Calculations on MoScN$_{3}$ (Ama2) with BLYP yield a calculated E$_{gap}$ of 0.67 eV. Calculations on Zn$_{2}$CdS$_{2}$Se (C222) ((001)-plane biaxial strain: +0.5%) with HSE06 yield a calculated E$_{gap}$ of 1.80 eV. As measured, BaTiSe3 (P31c) has a band gap of 0.2 eV (lowest absorption edge in polarised infrared transmission). With HSE06, we obtain for barium titanium selenide (P4mm) a calculated E$_{gap}$ of 0.00 eV. With HSE06, we obtain for V$_{2}$TaC$_{3}$ (P4/nmm) a calculated E$_{gap}$ of 0.00 eV. With HSE06, we obtain for Ba2IrZnO6 (Fm-3m) (+1% biaxial strain in the (001) plane) (remark: not the ground state) a calculated E$_{gap}$ of 1.54 eV. Calculations on chalcopyrite magnesium germanium arsenide with HSE06 yield a calculated E$_{gap}$ of 1.50 eV. With HSE06, we obtain for AlBAsSb (R3m) (at 4 GPa) a calculated E$_{gap}$ of 0.00 eV. With DD-r²SCANH, we obtain for Cu2Ga2GeO6 (C2/m) (at 9 GPa) a calculated E$_{gap}$ of 3.56 eV. With HISS, we obtain for Ru$_{3}$NbSi$_{4}$ (R3) a calculated E$_{gap}$ of 0.00 eV. Calculations on In2Al4As3PSb2 (C2) with HSE06 yield a calculated E$_{gap}$ of 1.19 eV. Calculations on ordered Sc$_{0.5}$Al$_{0.5}$N (P3m1) with r²SCAN yield a calculated E$_{gap}$ of 3.56 eV. With rVV10, we obtain for ordered W$_{0.5}$Mo$_{0.5}$S$_{0.25}$Se$_{1.75}$ (P3m1) a calculated E$_{gap}$ of 0.48 eV. Calculations on ordered Cd$_{0.25}$Mg$_{0.25}$Zn$_{0.5}$Te (I$\bar{4}$) with HSE06 yield a calculated E$_{gap}$ of 2.25 eV. With HISS, we obtain for Sn$_{2}$ZrS$_{2}$Se$_{4}$ (C2/m) (2 GPa) a calculated E$_{gap}$ of 1.06 eV. When unstrained CoPdO2 (delafossite, R-3m) is measured, the band gap is 0 eV (metallic, no gap). With PBEsol+DMFT, we obtain for delafossite CoPdO$_{2}$ (sheared by +1.2% between the [11$\bar{2}$0] and [0001] axes) a calculated E$_{gap}$ of 0.00 eV. With sX-LDA, we obtain for ordered PbSbO$_{2}$Br$_{0.5}$Cl$_{0.5}$ (Amm2) (uniaxially strained by +1.6% along [001], zero transverse strain) a calculated E$_{gap}$ of 2.58 eV. With DD-RSH-CAM, we obtain for B$_{2}$PAs (P$\bar{4}$m2) (8 GPa) a calculated E$_{gap}$ of 1.73 eV. With LDA, we obtain for W2NbC2Si (Cm) a calculated E$_{gap}$ of 0.00 eV. Calculations on orthorhombic calcium zirconate (Pnma) with r²SCAN yield a calculated E$_{gap}$ of 4.58 eV. With MS-B86bl, we obtain for Ir5Si (Cmmm) a calculated E$_{gap}$ of 0.00 eV. With LDA, we obtain for VMoSSe3 (P3m1) (using the NbMoSSe3 cell parameters) a calculated E$_{gap}$ of 0.00 eV. Calculations on Hf2O (P-3m1) (on the lattice of Ti2O) with HISS yield a calculated E$_{gap}$ of 0.00 eV. With HSE03, we obtain for Zn$_{5}$Pd (P$\bar{6}$2m) a calculated E$_{gap}$ of 0.00 eV. Calculations on Mo$_{2}$NbSe$_{2}$Te$_{4}$ (P3m1) ((0001)-plane biaxial strain: -1.5%) with HISS+SOC yield a calculated E$_{gap}$ of 0.00 eV.